Computed values

CdNiSn2N4 [I-4] ((1+1) SL) was studied in SevenNet-l3i5 (machine-learned potential), where its GH equals 33.43 GPa, its Hill Young's modulus EH equals 92.30 GPa, its maximum zone-centre vibrational frequency of the computational cell equals 577.8 cm⁻¹, its Poisson's ratio (Hill) equals 0.380, its longitudinal sound speed in the polycrystalline material equals 5.154 km/s and its speed of sound (shear waves, polycrystal) equals 2.264 km/s.
Within DFT-PBEsol, Ti2TaNbBi2 [P21/m] (2 + 2 superlattice) is found to have a GH of 72.49 GPa, a Hill Young's modulus EH of 184.0 GPa, a Poisson's ratio (Hill) of 0.269, a longitudinal sound speed in the polycrystalline material of 4.502 km/s, a speed of sound (shear waves, polycrystal) of 2.530 km/s and an elastic Debye temperature θD of 312.8 K.
Within PET-OMat-S (machine-learned potential), MnPd4Cu3 [P4/mmm] is found to have a GH of 41.34 GPa, a Hill Young's modulus EH of 113.1 GPa, a C11 of 235.1 GPa, a C12 of 57.21 GPa, a C13 of 137.7 GPa and a C33 of 155.0 GPa.
PtMg3 [Pm-3m] was studied in EAM (force field), where its GH equals 22.64 GPa, its Hill Young's modulus EH equals 60.34 GPa, its C11 equals 72.34 GPa, its C12 equals 53.87 GPa, its C44 equals 40.61 GPa and its maximum zone-centre vibrational frequency of the computational cell equals 321.5 cm⁻¹.
Experiment gives NbB2 (P6/mmm) a Young's modulus of 630 GPa. hexagonal NbB2 was studied in PET-OMAD-S (machine-learned potential), where its GH equals 184.2 GPa, its Hill Young's modulus EH equals 444.6 GPa, its C11 equals 523.3 GPa, its C12 equals 99.27 GPa, its C13 equals 175.3 GPa and its C33 equals 344.8 GPa.
Within PET-OMat-S (machine-learned potential), Y3CdN [P4/mmm] is found to have a GH of 37.69 GPa, a Hill Young's modulus EH of 94.87 GPa, a C11 of 109.7 GPa, a C12 of 37.17 GPa, a C13 of 49.15 GPa and a C33 of 99.43 GPa.
HfMn2AsP [P4/mmm] ((1+1) SL) was studied in PET-OMat-S (machine-learned potential), where its GH equals 70.71 GPa, its Hill Young's modulus EH equals 188.2 GPa, its Poisson's ratio (Hill) equals 0.331, its longitudinal sound speed in the polycrystalline material equals 5.480 km/s, its speed of sound (shear waves, polycrystal) equals 2.757 km/s and its elastic Debye temperature θD equals 381.2 K.
Within MACE-MPA-0+D3(BJ) (machine-learned potential), YLuNb2O8 [C2] ((1+1) SL) is found to have a GH of 67.17 GPa, a Hill Young's modulus EH of 175.7 GPa, a maximum zone-centre vibrational frequency of the computational cell of 789.1 cm⁻¹, a Poisson's ratio (Hill) of 0.308, a longitudinal sound speed in the polycrystalline material of 6.091 km/s and a speed of sound (shear waves, polycrystal) of 3.208 km/s.
Within PET-MAD-S 1.6 (machine-learned potential), Ba2AgIrS4 [Amm2] ((2+2) SL) is found to have a GH of 17.35 GPa, a Hill Young's modulus EH of 45.88 GPa, a Poisson's ratio (Hill) of 0.322, a longitudinal sound speed in the polycrystalline material of 3.418 km/s, a speed of sound (shear waves, polycrystal) of 1.751 km/s and an elastic Debye temperature θD of 197.7 K.
Measurements on PbS (Fm-3m) find a shear modulus of 33 GPa (cubic, polycrystal, 293 K, isotropic average from single-crystal data), a Young's modulus of 70.4 GPa (ultrasonic pulse echo), a C11 of 127 GPa (galena, single crystal, 298 K), a C12 of 29.8 GPa (300 K), a C44 of 24.8 GPa (300 K) and a Poisson's ratio of 0.267 (treated as isotropic solid). Within DFT (r2SCAN), B1 PbS is found to have a GH of 32.30 GPa, a Hill Young's modulus EH of 81.72 GPa, a C11 of 138.7 GPa, a C12 of 17.65 GPa, a C44 of 20.62 GPa and a Poisson's ratio (Hill) of 0.265.
As measured, YTaO4 (P2/c) has a Young's modulus of 182 GPa (film, nanoindentation). YTaO4 [Cmc2_1] was studied in SevenNet-l3i5 (machine-learned potential), where its GH equals 63.50 GPa, its Hill Young's modulus EH equals 158.6 GPa, its maximum zone-centre vibrational frequency of the computational cell equals 884.1 cm⁻¹, its Poisson's ratio (Hill) equals 0.249, its longitudinal sound speed in the polycrystalline material equals 5.296 km/s and its speed of sound (shear waves, polycrystal) equals 3.062 km/s.
Ag2CuNiIn4 [P-6m2] (1 + 1 superlattice) was studied in MACE-MPA-0 (machine-learned potential), where its GH equals 8.72 GPa, its Hill Young's modulus EH equals 25.00 GPa, its C11 equals 64.19 GPa, its C12 equals 58.93 GPa, its C13 equals 54.47 GPa and its C33 equals 120.9 GPa.
Within SevenNet-l3i5 (machine-learned potential), Ti2TaMoCu2 [P2_1/m] ((2+2) SL) is found to have a GH of 38.57 GPa, a Hill Young's modulus EH of 106.6 GPa, a Poisson's ratio (Hill) of 0.382, a longitudinal sound speed in the polycrystalline material of 4.735 km/s, a speed of sound (shear waves, polycrystal) of 2.067 km/s and an elastic Debye temperature θD of 279.8 K.
CrWMn2O8 [Amm2] ((1+1) SL) was studied in MACE-MPA-0 (machine-learned potential), where its GH equals 23.86 GPa, its Hill Young's modulus EH equals 60.56 GPa, its maximum zone-centre vibrational frequency of the computational cell equals 881.2 cm⁻¹, its Poisson's ratio (Hill) equals 0.269, its longitudinal sound speed in the polycrystalline material equals 4.111 km/s and its speed of sound (shear waves, polycrystal) equals 2.312 km/s.
Li2Se2AsPS2 [Pm] ((1+1) SL) was studied in DFT (LDA), where its GH equals 26.13 GPa, its Hill Young's modulus EH equals 64.82 GPa, its Poisson's ratio (Hill) equals 0.241, its longitudinal sound speed in the polycrystalline material equals 4.458 km/s, its speed of sound (shear waves, polycrystal) equals 2.606 km/s and its elastic Debye temperature θD equals 325.6 K.
Ca2SiGeO6 [R-3m] ((2+2) SL) was studied in MACE-MPA-0 (machine-learned potential), where its GH equals 136.4 GPa, its Hill Young's modulus EH equals 326.3 GPa, its Poisson's ratio (Hill) equals 0.197, its longitudinal sound speed in the polycrystalline material equals 8.887 km/s, its speed of sound (shear waves, polycrystal) equals 5.461 km/s and its elastic Debye temperature θD equals 831.3 K.